DFT results

crystal & space group & system & method & remark & result & experimental value \\
\hline
monoclinic potassium tetrachloroferrate(III) (KFeCl4) & P21/c & - & HSE & - & length of lattice vector a 7.373 Å; b lattice parameter 10.28 Å; length of lattice vector c 12.41 Å; density ρ 2.080 g/cm3; mean nearest-neighbour (NN) spacing 2.389 Å; angle between the a and c axes of the conventional cell 126.5 degrees & - \\
monoclinic V9W(010) surface & P21/m & 8.4 Å film & GGA-PBEsol & - & surface energy per unit area 2.77 J/m^2 & - \\
tetragonal TiNi9Sb2 & P4/mmm & neutral missing titanium atom (v_{Ti}), 48-atom cell, from the pure elements & HSE & doubtful: it includes the strain energy of another functional's geometry & defect formation enthalpy ΔH_f 3.74 eV & - \\
W4MoSi10 & C2/m & (001) surface, 14.8 Å film & r²SCAN & - & computed E_gap 0.00 eV & - \\
monoclinic TiWAl6 & C2/m & neutral nitrogen at an interstitial site (N_{i}), 24-atom cell & LAK & - & density of states within about 0.4 eV of the Fermi energy 0.286 states/eV per atom & - \\
Ti3Ir2Ge3 & P-62m & (10-10) surface, 18.3 Å film & r²SCAN & - & mean nearest-neighbour (NN) spacing 2.577 Å; separation of the film's two opposite outermost atomic planes 16.25 Å; separation of the closest pair of atoms 2.506 Å & - \\
tetragonal Ta16Cu2Au2AlGa3 & I422 & - & r²SCAN & - & density ρ 14.88 g/cm3; mean nearest-neighbour (NN) spacing 2.613 Å; length of lattice vector a 8.954 Å; length of lattice vector c 10.17 Å; mean separation ⟨d⟩ between gallium and its 10 closest neighbors 2.685 Å; mean separation ⟨d⟩ between aluminum and its 10 closest neighbors 2.661 Å & - \\
orthorhombic TaRhSi(100) surface & Pnma & 9.5 Å film & PET-OMat-S (machine-learned potential) & - & surface energy per unit area 3.02 J/m^2 & - \\
tetragonal Ti3Nb2C2N3(110) surface & I4/mmm & 8.6 Å film & HSE12s & - & density of states within about 0.2 eV of the Fermi energy 0.314 states/eV per atom & - \\
monoclinic CsK3NiO4 & Cm & - & optPBE-vdW & - & magnetic moment per atom 0.22 Bohr magnetons per atom & - \\
Nb3Ir & Pm-3n & Na substituting for Ir, 1 in 8 & r²SCAN & - & energy of substitution 5.82 eV & - \\
orthorhombic barium trisulfide (BaS3) & Aea2 & (100) surface, 6.8 Å film & LDA & doubtful: it includes the strain energy of another functional's geometry & surface energy per unit area 0.35 J/m^2 & - \\
trigonal LaScPt2Ge2(10-10) surface & P-3m1 & 3.8 Å film & vdW-DF-C09 & - & computed E_gap 0.00 eV & - \\
tetragonal Ni3InAl2(110) surface & P4/mmm & 4.1 Å film & r²SCAN & - & density of states within about 0.2 eV of the Fermi energy 0.746 states/eV per atom & - \\
monoclinic Au6Ag2Zn3 & C2/m & - & r²SCAN & - & density of states within about 0.4 eV of the Fermi energy 0.241 states/eV per atom & - \\
triclinic Ag3Zn4Al4(100) surface & P-1 & 9.4 Å film & HSEsol & doubtful: it includes the strain energy of another functional's geometry & surface energy per unit area 1.14 J/m^2 & - \\
Sc2Te3 & R-3c & - & SevenNet-l3i5+D3(BJ) (machine-learned potential) & - & volume per atom 29.2 A^3/atom & Sc2Te3 (Fddd): volume 29.41 Å³/atom (298 K, diffraction) \\
hexagonal BaIrGa2 & P63/mmc & lead replacing gallium (Pb_{Ga}), 1 in 16 & optB86b-vdW & doubtful: it includes the strain energy of another functional's geometry & energy of substitution 0.68 eV & - \\
cubic ScPtNiSn & F-43m & neutral missing tin atom (v_{Sn}), 32-atom cell, from the pure elements & HSE & doubtful: it includes the strain energy of another functional's geometry & defect formation enthalpy ΔH_f 3.04 eV & - \\
trigonal Y2ScN3(11-20) surface & P-3m1 & 8.4 Å film & HSE & - & surface energy per unit area 2.51 J/m^2 & - \\
Ge8Se3STe4 & - & 2D sheet & HSE12 & doubtful & conduction band minimum below the vacuum level 3.33 eV & - \\
tetragonal Rh4Al(110) surface & I4/m & 4.2 Å film & r²SCAN & - & WF 4.53 eV & - \\
MgLa4Ru & F-43m & Pt substituting for Ru, 1 in 4 & PET-OMat-S (machine-learned potential) & - & energy of substitution -1.66 eV & - \\
rhombohedral YTi2Ni9 & R-3m & - & r²SCAN & - & elastic modulus C33 328.3 GPa; elastic modulus C44 64.02 GPa; ν (Hill average) 0.320; polycrystalline P-wave velocity 6.057 km s⁻¹; polycrystalline transverse sound velocity 3.116 km s⁻¹; Debye temperature Θ_D from the average sound velocity 446.2 K & - \\
monoclinic Co6NiSi7 & C2/m & neutral missing cobalt atom (v_{Co}) (site 2 of 3), 28-atom cell & r²SCAN & - & density of states within about 0.4 eV of the Fermi energy 0.370 states/eV per atom; DOS spin polarization near E_F -20.17 %; net μ_spin per cell 5.781 μ_B; max. atomic spin moment m_s 0.989 μ_B & - \\
boron monoselenide (BSe) & - & 2D sheet & r²SCAN & - & length of lattice vector a 3.262 Å; thickness excluding van der Waals radii 3.521 Å & - \\
MgCd2Se3 & Cc & - & r2SCAN0 & - & computed E_gap 3.13 eV & - \\
rhombohedral Ta2CSb2 & R-3m & tungsten replacing tantalum (W_{Ta}), 1 in 14 & HSE06+D3(BJ) & - & energy of substitution 1.37 eV & - \\
triclinic Zr2TiPd2Ni2As4 & P1 & neutral arsenic-on-nickel antisite defect (As_{Ni}) (site 1 of 2), 33-atom cell, from the pure elements & HSE & doubtful: it includes the strain energy of another functional's geometry & defect formation enthalpy ΔH_f 3.14 eV & - \\
ZrGe2O6 & - & slab cut parallel to the (10-11) plane, about 12 Å thick (on the ordered crystal's own axes), with Se for the outermost O & SOGGA & - & computed E_gap 2.27 eV & - \\
trigonal NbTi5C6 & P-3m1 & neutral missing carbon atom (v_{C}) (site 1 of 3), 48-atom cell, from the pure elements & MACE-MPA-0 (machine-learned potential) & - & defect formation enthalpy ΔH_f 0.75 eV & - \\
monoclinic Cs4Pb4I9Br3 & Pm & - & GGA-PBEsol & - & volume per atom 42.2 A^3/atom & - \\